[PET-MAD-S 1.6 (machine-learned potential)] FeB4 (iron tetraboride) [Pnnm], -1.6% biaxial strain in the (100) plane: volume = 6.9 Å³ per atom [observed: unstrained FeB4 (Pnnm): volume = 7.28 Å³/atom (diffraction)]
[Stillinger-Weber (force field)] ordered Cd0.25Zn0.75Se0.5Te0.5 [Pm]: volume = 26.7 Å³ per atom
[SevenNet-l3i5 (machine-learned potential)] CoHgAsBr [P3m1]: volume = 23.7 Å³ per atom
[r²SCAN] ordered Hf0.75Zr0.25O2 [P-43m]: volume = 10.9 Å³ per atom
[MACE-MPA-0 (machine-learned potential)] Ta6CAsN4 [Pm]: volume = 12.8 Å³ per atom
[PW91] Na3Cl2Br [I4/mmm], +3% biaxial strain in the (110) plane: volume = 26.0 Å³ per atom
[PET-OMAD-S (machine-learned potential)] Sn2GeP4 [P21/m]: volume = 26.3 Å³ per atom
[SevenNet-l3i5+D3(BJ) (machine-learned potential)] ZrSiO4 (zirconium orthosilicate) [P2]: volume = 15.6 Å³ per atom [observed: ZrSiO4 (I41/amd): volume = 10.94 Å³/atom (diffraction)]
[PET-OMat-S (machine-learned potential)] FeCoPdNi [Pmmm]: volume = 12.3 Å³ per atom
[DFT-LDA] AgIn [P4/mmm], +2.4% biaxial strain in the (001) plane: volume = 19.4 Å³ per atom
[rev-vdW-DF2] Sn4C3Ge [P3m1], +1% uniaxial strain along [1-100]: volume = 19.1 Å³ per atom
[GGA-PBEsol] MnCo4Ni3 [P-4m2], +1% uniaxial strain along [001]: volume = 10.6 Å³ per atom
[GGA-PBEsol] Ba3Ca [Pm-3m]: volume = 48.0 Å³ per atom
[r²SCAN] SbAs (antimony arsenide) [Pm-3m]: volume = 22.7 Å³ per atom [observed: SbAs (R-3m): volume = 25.35 Å³/atom (diffraction)]
[GGA-PBEsol] PdPb2 [I4/mcm]: volume = 22.9 Å³ per atom [observed: volume = 22.95 Å³/atom (diffraction)]
[r²SCAN] ordered Ge0.25Si0.75 [R3m], +2% biaxial strain in the (0001) plane: volume = 21.4 Å³ per atom